First-principles data

Formula, Symmetry, Case, Method, Remark, Result, experiment
Al1 Ga3 S3 Se1 Te2, Cm, -, BEEF-vdW, doubtful: it includes the strain energy of another functional's geometry, formation enthalpy -0.6 eV atom⁻¹, -
Zr3Ir2RhAl3, P-62m, -, PET-MAD-S 1.6 (machine-learned potential), -, atomic volume 17 A^3/atom, -
Ag3 Na1 Se4 Zr1, P4̄3m, -, DFT (r2SCAN), -, atomic volume 28 A^3/atom, -
Bi1 Cd2 In1 O6, R3, -, DFT (LDA), doubtful: it includes the strain energy of another functional's geometry, formation enthalpy -1.4 eV atom⁻¹, -
Mo1 Rh1 Ru1 Si1, I4/mmm, -, hybrid DFT (HSE06), -, v_t (polycrystal) 3.998 km/s; Debye temperature from elastic constants 559.9 K, -
Co2 Ge4 Mn1 Ru1 Sc2, C222, -, DFT (r2SCAN), not the ground state, atomic volume 16 A^3/atom, -
Mo2 Nb1 Ta1 W4, P4̄m2, -, hybrid DFT (HSE06), -, calculated VBM–CBM gap 0.0 eV, -
Li2 Na1 S4 Ta1, P4̄2m, +3% biaxial strain in the (001) plane, TASK, -, calculated VBM–CBM gap 4.0 eV, -
Ga1 O1 Sc3, Pmmm, -, DFT (r2SCAN), -, crystal density 4.363 g/cc; mean NN distance 2.345 angstrom; length of lattice vector a 3.297 angstrom; lattice parameter b 4.211 angstrom; unit-cell parameter c 6.047 angstrom; average distance from the Ga site to its 12 nearest neighbors 3.097 angstrom, -
L12 TiRh₃, -, -, DFT (r2SCAN), -, length of lattice vector a 3.820 angstrom; crystal density 10.62 g/cc; mean NN distance 2.701 angstrom; shortest Ti–neighbor distance in the first coordination shell 2.701 angstrom; largest Ti–ligand distance in the first coordination shell 2.701 angstrom, "a = 3.822 Å (diffraction), density = 10.51 g/cm³"
Ge1 Te4 Zn2, I4̄2m, -, hybrid DFT (HSE06), without LO-TO splitting, highest optical phonon frequency at Γ 234 cm-1, -
Rb5CuSb2, R-3m, -, PET-OMat-S+D3(BJ) (machine-learned potential), -, atomic volume 39 A^3/atom, -